{"compound": "Fe1 Pd3", "space_group": "R-3m, No. 166", "method": "PBEsol+SOC", "D(E) averaged from about 0.2 eV below to about 0.2 eV above E_F [states/eV per atom]": 0.994, "largest local magnetic moment (spin contribution) [μB]": 3.016, "largest magnitude of the atomic orbital moment μ_L [μB]": 0.072, "experimental value": "Fe1 Pd3 (Pm-3m): ordered moment 3 μB (for Fe, neutron diffraction)"}
{"compound": "Cl6 In1 Na3", "space_group": "R-3, No. 148", "system": "neutral chlorine vacancy (VCl), calculated in a cell of 30 atoms", "method": "DD-RSH-CAM", "computed maximum gap around the Fermi energy [eV]": 3.066, "computed occupied-unoccupied gap [eV]": 2.829, "total magnetic moment per cell [μB]": 1, "largest local magnetic moment (spin contribution) [μB]": 0.420}
{"compound": "Al1 Si1 Y1(110)", "space_group": "I4_1md, No. 109", "system": "film thickness 7.2 Å", "method": "DFT-LDA", "surface energy γ [J m-2]": 1.4}
{"compound": "Ag2 Ge1 Mn1 Te4", "space_group": "I-42m, No. 121", "system": "neutral antisite tellurium on the manganese sublattice (TeMn), calculated in a cell of 32 atoms", "method": "DFT (PBEsol)", "D(E) averaged from about 0.4 eV below to about 0.4 eV above E_F [states/eV per atom]": 0.334, "spin polarization near the Fermi level [%]": 4.80, "total magnetic moment per cell [μB]": 12.81, "largest local magnetic moment (spin contribution) [μB]": 3.992}
{"compound": "BaCaMgAu2", "space_group": "I-4m2", "system": "neutral Ca vacancy, 25-atom cell", "method": "r2SCAN+SOC", "D(E) averaged from about 0.4 eV below to about 0.4 eV above E_F [states/eV per atom]": 0.554}
{"compound": "Cd2 Mg1 S4 Zn1(11-20)", "space_group": "R3m, No. 160", "system": "film thickness 4.0 Å", "method": "r2SCAN+SOC", "remark": "doubtful: it includes the strain energy of another functional's geometry", "surface energy γ [J m-2]": 0.4}
{"compound": "Ga2 Ni5 Pt2(110)", "space_group": "C2/m, No. 12", "system": "film thickness 13.5 Å", "method": "hybrid DFT (HSE06)", "work function φ [eV]": 4.9}
{"compound": "SrSi2-type BaSi2", "system": "yttrium at the barium position (YBa), 1 out of 8", "method": "DFT (r2SCAN)", "computed occupied-unoccupied gap [eV]": 0.000}
{"compound": "Se4 Ti5", "space_group": "I4/m, No. 87", "system": "niobium at the titanium position (NbTi) (7-fold site), 1 out of 15", "method": "DFT (PBEsol)", "substitution energy [eV]": 0.6}
{"compound": "Co1 Fe2 Pd3", "space_group": "P4/mmm, No. 123", "method": "DFT (PBEsol)", "computed VBM–CBM gap [eV]": 0.0}
{"compound": "Ba8 Ca1 Sr2", "space_group": "P-1, No. 2", "system": "neutral barium vacancy (VBa) (next to 7 Ba and 1 Sr), calculated in a cell of 33 atoms", "method": "r2SCAN+SOC", "D(E) averaged from about 0.4 eV below to about 0.4 eV above E_F [states/eV per atom]": 1.515}
{"compound": "Mo2 S3 Se3 W1", "space_group": "P3m1, No. 156", "method": "GFN1-xTB (tight binding)", "remark": "doubtful: it relaxed to a cell whose proportions differ from the given one's by over 8%", "computed maximum gap around the Fermi energy [eV]": 0.887, "computed occupied-unoccupied gap [eV]": 0.887}